Simulation summary

When Na<sub>3</sub>LiNp<sub>2</sub>O<sub>6</sub> (sodium lithium neptunium oxide) (P-1, no. 2) is calculated with r²SCAN shifted to the HSE06 gap, the static refractive index n(0) is 1.87, the electronic dielectric constant is 3.50, the refractive index at 589 nm is 1.92, the long-wavelength birefringence is 0.154, the optical birefringence at 589 nm is 0.192 and the reciprocal dispersive power is 21.
We ran r²SCAN+rVV10 shifted to the HSE06 gap on C<sub>8</sub>H<sub>16</sub>N<sub>6</sub>S<sub>2</sub> (C2/c, no. 15) and found that its static refractive index n(0) is 1.76, its electronic dielectric constant is 3.10, its refractive index at 589 nm is 1.81, its long-wavelength birefringence is 0.230, its optical birefringence at 589 nm is 0.299 and its reciprocal dispersive power is 15.
We ran r²SCAN shifted to the HSE06 gap on HfS<sub>2</sub> (hafnium disulfide) (Fd-3m, no. 227) and found that its static refractive index n(0) is 2.75, its electronic dielectric constant is 7.55, its refractive index at 589 nm is 3.11, its direct absorption edge (α = 1 μm⁻¹) is 1.67 eV, its theoretical absorption onset energy minus bandgap is 0.24 eV and its direct absorption edge (α = 10 μm⁻¹) is 2.69 eV. As measured, HfS2 (P-3m1) has a refractive index of 2.49 and an electronic permittivity of 6.2 (in the basal plane).
When Ca<sub>2</sub>CrHfO<sub>6</sub> (calcium chromium hafnium oxide) (P2<sub>1</sub>/c, no. 14) is calculated with r²SCAN+U shifted to the HSE06 gap, the static refractive index n(0) is 2.19, the electronic dielectric constant is 4.79, the refractive index at 589 nm is 2.36, the long-wavelength birefringence is 0.119, the optical birefringence at 589 nm is 0.204 and the direct absorption edge (α = 1 μm⁻¹) is 2.59 eV.
We ran r²SCAN shifted to the HSE06 gap on monoclinic Na2CeCdO4 (P2/m, No. 10) and found that its static refractive index n(0) is 1.93, its electronic dielectric constant is 3.72, its refractive index at 589 nm is 1.98, its long-wavelength birefringence is 0.153, its optical birefringence at 589 nm is 0.173 and its reciprocal dispersive power is 25.
We ran r²SCAN shifted to the HSE06 gap on Ca<sub>3</sub>LaP<sub>3</sub> (calcium lanthanum phosphide) (P2<sub>1</sub>3, no. 198) and found that its static refractive index n(0) is 3.01, its electronic dielectric constant is 9.04, its refractive index at 589 nm is 3.78, its direct absorption edge (α = 1 μm⁻¹) is 1.90 eV, its theoretical absorption onset energy minus bandgap is 0.02 eV and its direct absorption edge (α = 10 μm⁻¹) is 2.32 eV.
When K<sub>2</sub>BeTe<sub>2</sub> (potassium beryllium telluride) (Ibam, no. 72) is calculated with r²SCAN+rVV10 shifted to the HSE06 gap, the static refractive index n(0) is 2.16, the electronic dielectric constant is 4.65, the refractive index at 589 nm is 2.28, the long-wavelength birefringence is 0.104, the optical birefringence at 589 nm is 0.125 and the reciprocal dispersive power is 13.
We ran r²SCAN+rVV10 shifted to the HSE06 gap on WMo2S6 (P3m1) and found that its static refractive index n(0) is 3.35, its electronic dielectric constant is 11.2, its refractive index at 589 nm is 4.22, its long-wavelength birefringence is 0.780, its optical birefringence at 589 nm is 1.709 and its direct absorption edge (α = 1 μm⁻¹) is 2.09 eV.
When GaAl3N4 (Pm) is calculated with r²SCAN shifted to the HSE06 gap, the static refractive index n(0) is 2.05, the electronic dielectric constant is 4.20, the refractive index at 589 nm is 2.09, the long-wavelength birefringence is 0.034, the optical birefringence at 589 nm is 0.038 and the reciprocal dispersive power is 40.
When Cu3SbS3 (P212121) is calculated with r²SCAN shifted to the HSE06 gap, the static refractive index n(0) is 2.91, the electronic dielectric constant is 8.45, the refractive index at 589 nm is 3.31, the long-wavelength birefringence is 0.247, the optical birefringence at 589 nm is 0.326 and the direct absorption edge (α = 1 μm⁻¹) is 2.30 eV.
When Sc(NH3)2Br3 (P-1) is calculated with r²SCAN+rVV10 shifted to the HSE06 gap, the static refractive index n(0) is 1.80, the electronic dielectric constant is 3.22, the refractive index at 589 nm is 1.84, the long-wavelength birefringence is 0.034, the optical birefringence at 589 nm is 0.037 and the reciprocal dispersive power is 27.
We ran r²SCAN+rVV10 shifted to the HSE06 gap on Mg<sub>2</sub>SnSiAs<sub>4</sub> (I-4, no. 82) and found that its static refractive index n(0) is 3.02, its electronic dielectric constant is 9.13, its refractive index at 589 nm is 3.62, its long-wavelength birefringence is 0.046, its optical birefringence at 589 nm is 0.113 and its direct absorption edge (α = 1 μm⁻¹) is 1.99 eV.